First-principles data

When HfTi2Sn3B2O9N2 (P312) is calculated with hybrid DFT (HSE06), the calculated Eg (direct) is 2.89 eV and the calculated band gap in the presence of spin-orbit coupling is 2.50 eV.
We ran hybrid DFT (HSE06) on TiTeO5 (P21/c) and found that its calculated Eg (direct) is 3.73 eV.
When L21 Fe2TaGa is calculated with hybrid DFT (HSE06), the calculated Eg (direct) is 1.79 eV.
When K2MgH4 (Pnma, #62) is calculated with HSEsol, the calculated Eg (direct) is 4.94 eV, the calculated density is 1.42 g/cm³ and the energy relative to competing phases is 66 meV per atom.
We ran hybrid DFT (HSE06) on In3AlO6 (Ia-3) and found that its calculated Eg (direct) is 3.23 eV and its calculated band gap in the presence of spin-orbit coupling is 3.09 eV.
When ScHf4Ir2Cu3Sn5 (C2, #5) is calculated with hybrid DFT (HSE06), the calculated Eg (direct) is 0.62 eV and the calculated band gap in the presence of spin-orbit coupling is 0.22 eV.
We ran hybrid DFT (HSE06) on Sc2GeTe4 (R-3m, #166) and found that its calculated Eg (direct) is 1.53 eV and its calculated band gap in the presence of spin-orbit coupling is 1.13 eV.
Experimentally, AgI (P63mc) has a band gap of 2.8 eV. Experimentally, AgI (cubic) has a density of 5.67 g/cm³. Experimentally, AgI (phase not stated) has a band gap of 2.9 eV (298 K, direct). When AgI (I4/mmm, #139) is calculated with HSE06+D3, the calculated Eg (direct) is 2.38 eV, the calculated band gap in the presence of spin-orbit coupling is 1.43 eV, the calculated density is 6.79 g/cm³ and the energy relative to competing phases is 32 meV per atom.
When Ba12Zn12ZrTiS28 (I4/m, #87) is calculated with HSEsol, the calculated Eg (direct) is 2.23 eV, the calculated band gap in the presence of spin-orbit coupling is 2.18 eV, the calculated density is 4.53 g/cm³ and the energy relative to competing phases is 10 meV per atom.
When LiBiF6 (R-3, #148) is calculated with HSE06+D3, the calculated Eg (direct) is 4.87 eV, the calculated band gap in the presence of spin-orbit coupling is 4.88 eV, the calculated density is 5.47 g/cm³ and the energy relative to competing phases is 52 meV per atom.
We ran hybrid DFT (HSE06) on RbAl7O2N6 (I-4m2, #119) and found that its calculated Eg (direct) is 4.83 eV.
We ran hybrid DFT (HSE06) on SrPdO3 (Pnma, #62) and found that its calculated Eg (direct) is 3.46 eV.
When Bi3SbS6 (P21/m) is calculated with hybrid DFT (HSE06), the calculated Eg (direct) is 1.88 eV.
We ran DFT (r2SCAN) on Li4Sr3Si2N6 (Cm, #8) and found that its calculated Eg (direct) is 2.91 eV.
We ran hybrid DFT (HSE06) on CuHgBe2GaTe5 (C2) and found that its calculated Eg (direct) is 1.51 eV and its calculated band gap in the presence of spin-orbit coupling is 1.30 eV.
When AlTaWO6 (Cmmm, #65) is calculated with hybrid DFT (HSE06), the calculated Eg (direct) is 0.78 eV and the calculated band gap in the presence of spin-orbit coupling is 0.69 eV.
When Mg2Sc2O5 (Pbam, #55) is calculated with hybrid DFT (HSE06), the calculated Eg (direct) is 3.75 eV.
Measurements on Al2S3 (P61) find a band gap of 4.1 eV. We ran vdW-DF3-opt2 on Al2S3 (P-3m1, #164) and found that its calculated Eg (direct) is 2.27 eV.
We ran hybrid DFT (HSE06) on La3Cu3Sb4 (I-43d, #220) and found that its calculated Eg (direct) is 0.57 eV and its calculated band gap in the presence of spin-orbit coupling is 0.42 eV.
We ran hybrid DFT (HSE06) on PbZn2O4 (Cmmm, #65) and found that its calculated Eg (direct) is 1.46 eV.
When Sc2MoO6 (P4_2/mnm, #136) is calculated with hybrid DFT (HSE06), the calculated Eg (direct) is 3.16 eV, the calculated band gap in the presence of spin-orbit coupling is 3.14 eV, the calculated density is 4.49 g/cm³ and the energy relative to competing phases is 98 meV per atom.
When MgNb2O4 (Pnnm, #58) is calculated with hybrid DFT (HSE06), the calculated Eg (direct) is 2.24 eV.
When Zn2VO4F (Pmn2_1, #31) is calculated with hybrid DFT (HSE06), the calculated Eg (direct) is 5.29 eV.
We ran HSEsol on Mg11Hg4GeTe16 (Pmm2, #25) and found that its calculated Eg (direct) is 1.79 eV, its calculated band gap in the presence of spin-orbit coupling is 0.79 eV, its calculated density is 4.93 g/cm³ and its energy relative to competing phases is 36 meV per atom.
When Sc12Co2OsSi2Sb (Immm, #71) is calculated with DFT (r2SCAN), the calculated Eg (direct) is 0.11 eV.
When Cs2Pb2O3 (Cmcm, #63) is calculated with hybrid DFT (HSE06), the calculated Eg (direct) is 2.55 eV, the calculated band gap in the presence of spin-orbit coupling is 2.04 eV, the calculated density is 6.22 g/cm³ and the energy relative to competing phases is -54 meV per atom.
We ran hybrid DFT (HSE06) on 6H-BaTcO3 and found that its calculated Eg (direct) is 3.00 eV.
Experimentally, B2O3 (amorphous, vitreous) has a density of 1.8766 g/cm³ (273 K). When B2O3 (P-62c) is calculated with r2SCANh, the calculated Eg (direct) is 8.09 eV, the calculated density is 1.02 g/cm³ and the energy relative to competing phases is 40 meV per atom.
When CaTb6PtI12 (R-3, #148) is calculated with hybrid DFT (HSE06) (remark: 4f levels left out), the calculated Eg (direct) is 1.20 eV.
We ran DFT (r2SCAN) on AlCr2VO6 (R3) and found that its calculated Eg (direct) is 0.77 eV.
When MgTa2N4 (P4_122, #91) is calculated with HSEsol, the calculated Eg (direct) is 1.94 eV, the calculated band gap in the presence of spin-orbit coupling is 1.95 eV, the calculated density is 9.01 g/cm³ and the energy relative to competing phases is 103 meV per atom.
When SrY2Ga2O7 (I4/mmm, #139) is calculated with hybrid DFT (HSE06), the calculated Eg (direct) is 3.36 eV.